Calculated properties

[HSE12s] (1 1 0)-oriented AlPdRhZn surface (P4mm), 6.4 Å film (remark: doubtful: it includes the strain energy of another functional's geometry): surface energy = 1.65 J/m2
[HISS+SOC] WMoS2Se2 (P2/m), sheet, 1 layer: calculated band gap = 2.01 eV [measured: WMoS2Se2 (alloy, P63/mmc): optical gap 1.74 eV (nanostructure, UV-Vis absorbance)]
[SCAN] Mg₂Ni₃Si (R-3m), neutral magnesium monovacancy (VMg), 24-atom cell: density of states within about 0.4 eV of the Fermi level = 0.475 states/eV per atom
[HSE06] Pt2Zn4AlSi (P-6m2), (11-20) surface, 8.4 Å film: work function = 4.65 eV
[PBEsol] (1 0 1)-oriented GeHf₂ surface (I4/mcm), 4.1 Å film: calculated band gap = 0.00 eV [measured: bulk GeHf2 (I4/mcm): band gap 0 eV (metallic, no gap)]
[PBEsol] Y2BiTe (R-3m): formation energy = -1.19 eV/atom
[HSE06] (1 0 0)-oriented B₂Ba₂CoO₆ surface (C2/m), 8.3 Å film (remark: not the ground state): surface energy = 0.62 J/m2
[r2SCAN] CSi₆Sn₃ (Imm2): volume = 21.8 Å³/atom
[HSE06] gold monochloride (I4₁/amd): lattice constant a = 7.134 Å, lattice constant c = 8.991 Å [measured: a = 6.734, c = 8.674 Å (single crystal)]
[HSE06] Al₂Ga₃In₃N₈ (C222), boron-on-aluminum substitution (BAl), 12.5% B: lattice constant a = 9.204 Å, lattice constant b = 9.306 Å, lattice constant c = 4.607 Å, mean distance from the doped site to its 4 nearest neighbours = 1.664 Å, change in volume per atom = -1.505 %
[r2SCAN] Au₃In₄ (C2/m), neutral boron interstitial defect (Bᵢ), 28-atom cell: density of states within about 0.4 eV of the Fermi level = 0.342 states/eV per atom
[HSE06] ordered ScSe₀.₂₅S₀.₇₅ (Pm-3m), titanium-on-scandium substitution (TiSc) (next to 6 S), 1 in 16 (remark: doubtful: it includes the strain energy of another functional's geometry): substitution energy = 1.52 eV
[r2SCAN] Pt₃Si (I4/mcm): volume = 14.7 Å³/atom
[PBEsol] PdSe₆Zr₂ (C2/m): density of states within about 0.2 eV of the Fermi level = 0.303 states/eV per atom
[HISS] Zr4PtAg (P4/mmm): density of states within about 0.4 eV of the Fermi level = 0.448 states/eV per atom
[PET-MAD-S 1.6 (machine-learned potential)] Nb₂S₅SeW (Cm) (remark: doubtful: it includes the strain energy of another functional's geometry): formation energy = -1.00 eV/atom
[HSE06] (10-10)-oriented Pb₃S₄Sn surface (R-3m), 3.6 Å film: electron affinity = 3.55 eV
[LDA] VNb2TaC4 (R-3m), Ge substituting for C (next to 3 Nb and 3 Ta), 1 in 16 (remark: doubtful: it includes the strain energy of another functional's geometry): substitution energy = 4.10 eV
[PBEsol] (1 0 0)-oriented EuGe₃Pd surface (I4mm), 4.4 Å film: magnetic moment = 1.36 μB/atom
[PBEsol] Ag₃Ni₅ (Fmmm): density of states within about 0.4 eV of the Fermi level = 1.467 states/eV per atom, spin polarisation near the Fermi level = -47.94 %, largest spin moment on one atom = 0.510 μB
[HSE06] Ir3Ni (P4/mmm), neutral Ni-on-Ir antisite (next to 12 Ir), 32-atom cell, Ir-rich (remark: doubtful: it includes the strain energy of another functional's geometry): formation energy = 0.47 eV
[HSE06] CrGaSe₃ (P2₁/m), isolated sheet, 2 layers: calculated band gap = 1.43 eV
[vdW-DF-C09] FePtSb₂Ti₂ (Fdd2), arsenic-on-antimony substitution (AsSb), 1 in 8 (remark: doubtful: it includes the strain energy of another functional's geometry): substitution energy = -0.20 eV
[rVV10] Ga8TeSe5S2 (P3m1), neutral Ga vacancy (site 5 of 8), 48-atom cell: calculated gap between filled and empty levels = 0.000 eV